Formula & Symmetry & Theory & Result & measured \\
\hline
PbTe & P63/mmc & HSE & calculated E$_g$^dir 0.82 eV; calculated SOC-corrected band gap 0.00 eV & PbTe (phase not stated): band gap = 0.3 eV (300 K, direct, at L point); PbTe (rocksalt, Fm-3m): smallest direct gap = 0.32 eV (300 K, direct) \\
As4 Cd1 Ga4 Se1 & R3m & r²SCAN & n-type DOS effective mass 0.053 m₀; conduction-band effective DOS at 300 K 3.1e+17 cm^-3; spacing of the two lowest CBs 0.40 eV; m$_h$ 0.48 m₀; hole DOS effective mass 1.1 m₀; effective valence band density of states (300 K) 2.7e+19 cm^-3 & - \\
Ge1 Pd2 & P4/nmm & r²SCAN & product of resistivity and electron mean free path along the least favourable axis 45.0 ×10⁻¹⁶ Ω m² & - \\
Al1 Rh5 Ti2 & Pbam & r²SCAN & 450 nm reflectance 62 %; 550 nm reflectance 58 %; 633 nm reflectance 58 %; 650 nm reflectance 58 % & - \\
half-Heusler DyPtBi & - & r²SCAN & E$_f$ -1.19 eV per atom & - \\
C$_5$H$_{13}$N$_3$O$_3$ & P-1 & r2SCAN+rVV10 & distance to the convex hull 253 meV atom⁻¹; cohesive energy (E$_{coh}$) 4.14 eV per atom; density 1.32 g cm⁻³ & - \\
Br5 Ge1 Mn1 Rb1 & C2/c & r2SCAN+U+rVV10 & closest Mn–Br contact distance 2.50 Å; closest Ge–Br contact distance 2.70 Å; closest Rb–Br contact distance 3.35 Å & - \\
NbRh2Au & Pmmn & r²SCAN & interband contribution to ε$_2$ at 0.5 eV 51; interband contribution to ε$_2$ at 0.75 eV 59; interband contribution to ε$_2$ at 1 eV 46; interband contribution to ε$_2$ at 1.25 eV 37; interband contribution to ε$_2$ at 1.5 eV 34; interband contribution to ε$_2$ at 2 eV 32 & - \\
Ti3WB4 & Pm & r²SCAN & interband contribution to ε$_2$ at 3 eV 16; interband contribution to ε$_2$ at 5 eV 10 & - \\
Co1 Ga5 Sm1 & P4/mmm & r²SCAN & K$_0$ 94 GPa & - \\
Ti3Fe2Zn & P4/mmm & r²SCAN & magnetic moment 0.05 μB/atom & - \\
Au2 Ca1 Ga1 Zn1 & I-4m2 & r²SCAN & product of resistivity and electron mean free path along the least favourable axis 15.7 ×10⁻¹⁶ Ω m² & - \\
Ni3PdPt12 & P4/mmm & r²SCAN & g(E$_F$) 1.29 per eV per atom & - \\
PbBi2TeO8 & Cmmm & r²SCAN & distance to the convex hull 94 meV atom⁻¹; cohesive energy (E$_{coh}$) 3.79 eV per atom; density 8.23 g cm⁻³; formation energy E$_f$ calculated with spin–orbit coupling (SOC) -0.980 eV per atom & - \\
ZrIrAl & Pnma & r²SCAN & Zr 4d projected DOS at the Fermi level (states/eV per Zr atom) 0.75; Ir 5d projected DOS at the Fermi level (states/eV per Ir atom) 0.30; Al 3p projected DOS at the Fermi level (states/eV per Al atom) 0.32 & - \\
Cu6 In1 Zn5 & Cmmm & r²SCAN & electron occupation of the 5p subshell per indium atom 3.3; band center ε_5p − E$_F$ of occupied In states -3.93 eV & - \\
Sb1 Ta3 & P4/mmm & r²SCAN & interband contribution to ε$_2$ at 3 eV 20; interband contribution to ε$_2$ at 5 eV 16 & - \\
B2 Dy1 Fe2 & I4/mmm & r²SCAN & ⟨V$_{Bader}$⟩(Dy) 14.4 Å3; ⟨V$_{Bader}$⟩(Fe) 10.8 Å3; ⟨V$_{Bader}$⟩(B) 11.5 Å3 & - \\
Al1 Fe1 Hf2 & P4/mmm & r²SCAN & 450 nm reflectance 54 %; 550 nm reflectance 52 %; 633 nm reflectance 53 %; 650 nm reflectance 52 % & - \\
Fe4 In9 Sc11 & Cmmm & r²SCAN & iron electric field gradient (V$_{zz}$) -1.55 ×10²¹ V/m²; (V$_{xx}$ − V$_{yy}$)/V$_{zz}$ at the Fe site 0.46 & - \\
Rb2LiAlF6 & R-3m & r2SCAN shifted to the HSE06 gap & E$_{onset}$ (direct absorption, α = 1/μm) 10.12 eV; calculated absorption onset energy minus bandgap 0.32 eV; E$_{onset}$ (direct absorption, α = 10/μm) 10.73 eV; direct absorption coefficient at 589 nm 0.00 per μm; ideal solar cell efficiency for a 0.5 μm thick absorber with direct absorption only 0.0 % & - \\
KSb4F13 & I4/m & r2SCAN+rVV10 & basal-plane hole effective mass 9.5 m₀; hole effective mass along [001] 4.4 m₀ & - \\
cubic double perovskite Sr$_2$InSbO$_6$ & - & HSE & calculated bandgap 3.20 eV & Sr2InSbO6 (P21/c): band gap = 4.2 eV (powder, diffuse reflectance) \\
Sc12MoC7 & R-3 & r²SCAN & Sc 3d projected DOS at the Fermi level (states/eV per Sc atom) 0.61; Mo 4d projected DOS at the Fermi level (states/eV per Mo atom) 0.89; C 2p projected DOS at the Fermi level (states/eV per C atom) 0.12 & - \\